First-principles data

crystal, symmetry, case, measured, method, remark, calculated band gap [eV]
tetragonal Au1 Cs2 Sn1, P-42m, -, -, HSE06 hybrid DFT, -, 1.01
orthorhombic K2 S2 Zn1, Ibam, -, "band gap 3.9 eV (powder, diffuse reflectance)", an optimally tuned hybrid with spin-orbit coupling, -, 4.91
orthorhombic F7 Ge1 Na1 Zn1, Ima2, -, -, HSE06 hybrid DFT, -, 6.92
Ba2RhNbO6, Fm-3m, -, -, HSE06 hybrid DFT, -, 2.87
tetragonal Cu2 S4 Tl2 Zr1, P42/mcm, -, -, HSE06 hybrid DFT, -, 1.97
orthorhombic lutetium tantalate, P212121, without spin polarization, -, r2SCAN meta-GGA, -, 3.48
tetragonal copper tungsten sulfide, I-42m, -, "band gap 2.1 eV (powder, diffuse reflectance)", HSE06 hybrid DFT, -, 2.50
cubic Na3 Se4 V1, I-43m, -, -, HSE06 hybrid DFT, -, 1.44
triclinic Br2 O2 Ta1, P-1, -, -, HSE06 hybrid DFT, -, 1.68
cubic C3 N1 Ta4, Pm-3m, -, -, r2SCAN meta-GGA, -, 0.00
Ba2H3I, P-3m1, -, -, HSE06 hybrid DFT, -, 3.15
orthorhombic Ca1 Cd1 Na2 Sb2, Pmc21, -, -, HSE06 hybrid DFT, -, 0.98
Ra2SrMoO6, C2/m, -, -, HSE06 hybrid DFT, -, 3.51
ZnInSnN3, Cm, -, -, HSE06 with spin-orbit coupling, -, 0.75
Nd(OH)3·2H2O, Pnma, -, -, r2SCAN+rVV10, 4f levels left out, 5.12
orthorhombic Ba2 Br1 In1 S3, Amm2, -, -, HSE06 hybrid DFT, -, 3.12
CaAlGeH, P4/nmm, -, -, HSE06 hybrid DFT, -, 0.15
tetragonal praseodymium oxyiodide, P4/nmm, -, -, DFT (PBE), 4f levels left out, 3.71
orthorhombic B1 Ti1 V2, Cmcm, -, -, DFT (PBE), -, 0.00
rhombohedral Li1 Lu1 Se2, R-3m, -, -, HSE06 hybrid DFT, -, 2.53
orthorhombic rubidium ozonide, Amm2, -, -, r2SCAN meta-GGA, -, 1.68
Li2ReN3, Imm2, -, -, DFT (PBE), -, 1.63
cubic Os1 Sn1 U1, F-43m, -, -, DFT (PBE), -, 0.00
tetragonal K1 Mn1 P1, P4/nmm, -, -, r2SCAN+rVV10, -, 1.20
triclinic Mn1 N2 Zn1, P1, -, -, r2SCAN meta-GGA, -, 0.00
orthorhombic Li1 Mn1 O4 Ti1, Imma, -, -, HSE06 hybrid DFT, -, 2.61
rhombohedral O13 Sb6 Zn1, R3, -, -, r2SCAN meta-GGA, -, 2.31
ZrO2, P42/nmc, -, band gap 5.8 eV (tetragonal), DD-r2SCANH with spin-orbit coupling, -, 6.41
orthorhombic B1 Re1, Cmcm, -, -, DFT (PBE), -, 0.00
monoclinic Pt3 S4 Tl2, C2/m, -, -, r2SCAN+rVV10, -, 0.54
tetragonal Ba1 Cd1 S4 Si1, I-4, -, -, HSE06 hybrid DFT, -, 3.47
hexagonal Co3 Fe2 Sc1, P6/mmm, -, -, r2SCAN meta-GGA, -, 0.00